First-principles data

C3 Co2 N6 (R-3c); r2SCAN, of the electrons alone, at long wavelengths; refractive index n 3.500; birefringence δ 2.248
KPd2Se3 (P-3m1); optB86b-vdW; calculated band gap E_g 0.69 eV
Li4 Mg1 P2 (R3m); DD-RSH-CAM; calculated band gap E_g 2.26 eV
Ga2 Y1 (P6/mmm); r2SCAN+rVV10; ΔE_f -0.79 eV atom⁻¹; vs experimental value: formation enthalpy = -204 kJ/mol (give or take 0.024, by direct synthesis calorimetry)
B4 C3 Ni4 Y3 (I4/mmm); r2SCAN+rVV10; density ρ 6.05 g cm⁻³; E_compound − E_competing phases 1 meV per atom; E_coh per atom 6.38 eV atom⁻¹; DOS at E_F 0.28 per eV per atom
B1 H1 (Fmmm); r2SCAN; electron-phonon-coupling-weighted log-average phonon energy 52.6 meV; r2SCAN product λ⟨ω²⟩ of EPC constant and mean square phonon frequency 1709 meV²
NaAlP2S6 (P-31c); r2SCAN+rVV10; net magnetic moment μ 0.00 μB per atom
Ba3 Cl2 O5 W1 (Amm2); r2SCAN+rVV10; ΔE_f -2.97 eV atom⁻¹
Cs2 Na2 Te4 Ti1 (P4_2/mcm); r2SCAN+rVV10; density ρ 3.91 g cm⁻³; E_compound − E_competing phases 16 meV per atom; E_coh per atom 3.20 eV atom⁻¹
Tb1 Tl7 (Fm-3m); r2SCAN; ΔE_f -0.13 eV atom⁻¹
In1 Na1 Se2 (R-3m); r2SCAN; density ρ 5.10 g cm⁻³; E_compound − E_competing phases -45 meV per atom; E_coh per atom 3.14 eV atom⁻¹
Ag3 I1 Se1 (Cc); PBE; V/N 25.7 A^3/atom
Pb4Ta5Te2Se8 (R3m); r2SCAN+rVV10; ΔE_f -0.69 eV atom⁻¹
CsLuS2 (P-3m1); r2SCAN; net magnetic moment μ 0.00 μB per atom
Be1 F5 Na3 (P4/nmm); r2SCAN; density ρ 2.61 g cm⁻³; E_compound − E_competing phases 8 meV per atom; E_coh per atom 4.45 eV atom⁻¹
F2 H12 Mg7 (Cm); r2SCAN, on the structure from HSE06; ion-clamped dielectric constant from the r2SCAN meta-GGA 2.35